Computed values

GFN1-xTB (tight binding) run on zincblende GaAs [F-43m, no. 216], -1.5% strain applied along the [110] axis finished: mean atomic volume = 23.9 A^3/atom [observed: unstrained GaAs (F-43m): volume 22.59 Å³/atom (diffraction)]
PET-OMAD-S (machine-learned potential) run on B2 MgRh finished: mean atomic volume = 14.6 A^3/atom [observed: volume 14.88 Å³/atom (diffraction)]
MACE-MPA-0 (machine-learned potential) run on CuAl2-type Ta2Ni [I4/mcm] finished: mean atomic volume = 15.7 A^3/atom [observed: volume 15.55 Å³/atom (diffraction)]
GGA-PBEsol run on Ti2CGa MAX phase finished: mean atomic volume = 13.3 A^3/atom
GGA-PBEsol run on ordered In0.5Al0.5P [P3m1, no. 156], biaxially strained by -4.5% in the (0001) plane finished: mean atomic volume = 21.3 A^3/atom
TPSS run on BAlP2 [R3m, no. 160] finished: mean atomic volume = 16.1 A^3/atom
MACE-MPA-0 (machine-learned potential) run on rock-salt LaS [Fm-3m] finished: mean atomic volume = 25.4 A^3/atom [observed: volume 25.08 Å³/atom (diffraction)]
GGA-PBEsol run on LiCu2Si [Fm-3m, no. 225] finished: mean atomic volume = 11.5 A^3/atom [observed: volume 12.04 Å³/atom (diffraction)]
LDA run on cubic double perovskite Ba2MgWO6 finished: mean atomic volume = 12.8 A^3/atom [observed: volume 13.32 Å³/atom (diffraction)]
GGA-PBE run on ZnCNi3 [Pm-3m, no. 221] finished: mean atomic volume = 10.7 A^3/atom
r²SCAN run on gray antimony (Sb) finished: mean atomic volume = 31.6 A^3/atom [observed: volume 30.14 Å³/atom (diffraction)]
vdW-DF-cx run on Au [Fm-3m, no. 225], P = 12 GPa finished: mean atomic volume = 16.5 A^3/atom [observed: Au (Fm-3m) at ambient pressure: volume 16.88 Å³/atom (293 K, diffraction)]
GGA-PBEsol run on RhCuAl2 [P4/mmm, no. 123] finished: mean atomic volume = 13.0 A^3/atom
r²SCAN run on δ-TiN finished: mean atomic volume = 9.5 A^3/atom [observed: volume 9.49 Å³/atom (diffraction)]
LDA run on KLiTe [P4/nmm, no. 129], -1% strain applied along the [001] axis finished: mean atomic volume = 27.5 A^3/atom [observed: unstrained KLiTe (P4/nmm): volume 30.12 Å³/atom (diffraction)]
GGA-PBEsol run on Ba2Cl3F [Pn-3m] finished: mean atomic volume = 29.0 A^3/atom
GGA-PBEsol run on VPdSi [P4/nmm, no. 129] finished: mean atomic volume = 14.1 A^3/atom
optB88-vdW run on MgGeN2 [R3m, no. 160], biaxially strained by -0.75% in the (0001) plane finished: mean atomic volume = 12.4 A^3/atom
revPBE run on Ba4TeS3 [Pm-3m] finished: mean atomic volume = 37.4 A^3/atom
LDA run on zinc-blende CdSe [F-43m] finished: mean atomic volume = 26.9 A^3/atom [observed: CdSe (P63mc): volume 28.05 Å³/atom (diffraction)]
GGA-PBEsol run on delafossite YCuO2 [R-3m, no. 166] finished: mean atomic volume = 15.1 A^3/atom
LDA run on rocksalt MgSe finished: mean atomic volume = 19.6 A^3/atom
GGA-PBEsol run on NaYSe2 [R-3m, no. 166], biaxially strained by -1.6% in the (0001) plane finished: mean atomic volume = 24.4 A^3/atom
LDA run on BaAlSiH [P3m1, no. 156] finished: mean atomic volume = 19.8 A^3/atom
PET-OMAD-S (machine-learned potential) run on B3 BeTe finished: mean atomic volume = 22.1 A^3/atom
GGA-PBEsol run on Li3Au [Fm-3m, no. 225], +3% strain applied along the [001] axis finished: mean atomic volume = 15.0 A^3/atom [observed: unstrained Li3Au (Fm-3m): volume 15.64 Å³/atom (diffraction)]
r²SCAN run on rutile-type OsO2 finished: mean atomic volume = 10.6 A^3/atom [observed: volume 10.75 Å³/atom (diffraction)]
GGA-PBEsol run on rocksalt RbH [Fm-3m, no. 225] finished: mean atomic volume = 26.0 A^3/atom [observed: volume 27.50 Å³/atom (diffraction)]
rigid-ion Morse (force field) run on 3R-CuAlO2, P = 4 GPa finished: mean atomic volume = 9.6 A^3/atom [observed: CuAlO2 (R-3m) at ambient pressure: volume 10.04 Å³/atom (diffraction)]
GGA-PBEsol run on TaVSi [P3m1, no. 156] finished: mean atomic volume = 15.4 A^3/atom
GGA-PBEsol run on Ga2YN3 [I-4m2] finished: mean atomic volume = 13.3 A^3/atom
GGA-PBEsol run on rocksalt BaTe [Fm-3m, no. 225] finished: mean atomic volume = 42.0 A^3/atom [observed: volume 42.62 Å³/atom (diffraction)]